Computed values

crystal	space group	case	functional	remark	result	experiment
Cu₂Ni₂Co	P3̄m1	-	v2-sregTM	-	net magnetization 0.56 μ_B/atom	-
MnCsBr₃	P6₃/mmc	-	PBEsol	not the ground state	largest local spin magnetic moment μ_spin 4.370 μ_B; MAE (positive for easy axis) -0.027 meV/atom; E_MCA/V (easy axis positive) -0.139 MJ/m³; mL (most magnetic element) 0.012 μ_B	ordered moment = 3.5 μB (CsNiCl3 type, for Mn, 4.5 K)
Zn₂GeO₄	R3̄	-	PET-OMAD-S+D3(BJ) (machine-learned potential)	-	volume per atom 13.1 A^3/atom	volume = 13.41 Å³/atom (diffraction)
ordered K₀.₅Rb₀.₅CdIrCl₆	C2	+1% uniaxial strain along [100]	r2SCAN	doubtful	electron effective mass 4.57 m0	-
CO₂	P4₂/mnm	-	HSE06	-	calculated bandgap energy 1.84 eV	-
CrLi₂F₄	C2/m	-	HSE06	-	net magnetization 0.00 μ_B/atom	-
Ni₂Pd	P3̄m1	-	BEEF-vdW	-	formation enthalpy 0.07 eV atom⁻¹	-
SnGa₂ZnO₆	R3	+3% uniaxial strain along [11-20]	PBEsol	-	calculated bandgap energy 1.60 eV	-
Ti₃Te₄	C2/m	at 4.5 GPa	r2SCAN	-	volume per atom 22.8 A^3/atom	-
CsAs₄N₃O₆	P6/mmm	-	CAM-B3LYP	-	calculated bandgap energy 6.89 eV	-
Ga₈CoLa₂	P4/mmm	-	MACE-MPA-0 (machine-learned potential)	-	elastic stiffness c44 44.76 GPa; Hill-averaged Poisson ratio 0.218; vL (polycrystal) 4.330 km s⁻¹; shear sound speed (polycrystalline) 2.601 km s⁻¹; Debye temperature from elastic wave velocities 314.6 K	-
Mg₃BN₃	P4/mmm	+1% biaxial strain in the (001) plane	MACE-MPA-0 (machine-learned potential)	-	volume per atom 11.1 A^3/atom	unstrained Mg3BN3 (P63/mmc): volume = 12.46 Å³/atom (diffraction)
Si₇GeSn₆	Imm2	-	MACE-MPA-0 (machine-learned potential)	-	Debye temperature from elastic wave velocities 262.5 K	-
TaFePb₂O₆	Pmm2	+2% uniaxial strain along [001]	mBEEF	not the ground state	largest local spin magnetic moment μ_spin 4.126 μ_B	unstrained TaFePb2O6 (alloy, R3m): ordered moment = 3.08 μB (for Fe, 10 K, neutron powder diffraction)
AuRhTa	I4mm	-	PBEsol	-	density of electronic states g(E) within roughly 0.2 eV on either side of the Fermi level 0.592 states/eV per atom; mean Fermi speed 3.567 10⁵ m/s	-
Pt₅Ni₄Ti	P4/mmm	-	PET-OMat-S (machine-learned potential)	without LO-TO splitting	maximum zone-center phonon frequency (no LO-TO splitting) 273 cm-1	-
L21 AlRu₂Ti	-	-	HISS	-	elastic stiffness c44 97.23 GPa; Hill-averaged Poisson ratio 0.309; vL (polycrystal) 6.791 km s⁻¹; shear sound speed (polycrystalline) 3.571 km s⁻¹; Debye temperature from elastic wave velocities 498.4 K	-
FeYC₂	Amm2	-	PBEsol+SOC	-	net magnetization 0.19 μ_B/atom	-
BiCaCs	P4/nmm	at 3 GPa	HSE06	-	calculated direct band gap 2.214 eV; G_Hill 9.07 GPa; Young's modulus (Voigt–Reuss–Hill average) 24.63 GPa; elastic stiffness c11 46.72 GPa; elastic stiffness c12 15.98 GPa; elastic stiffness c13 22.34 GPa	-
InNiLa₂Mg	P4/mmm	-	r2SCAN-L	-	density of electronic states g(E) within roughly 0.2 eV on either side of the Fermi level 0.848 states/eV per atom	-
Tl2AgSb	Amm2	-	SevenNet-l3i5 (machine-learned potential)	-	volume per atom 29.9 A^3/atom	-
Y₂AsBi	P4/mmm	-	HSE06	-	density of electronic states g(E) within roughly 0.2 eV on either side of the Fermi level 0.066 states/eV per atom	-
KCaHgSb	P-43m	-	PBEsol	-	compression modulus 27 GPa	-
AuBi	I4/m	-	AM05	-	calculated bandgap energy 0.00 eV	-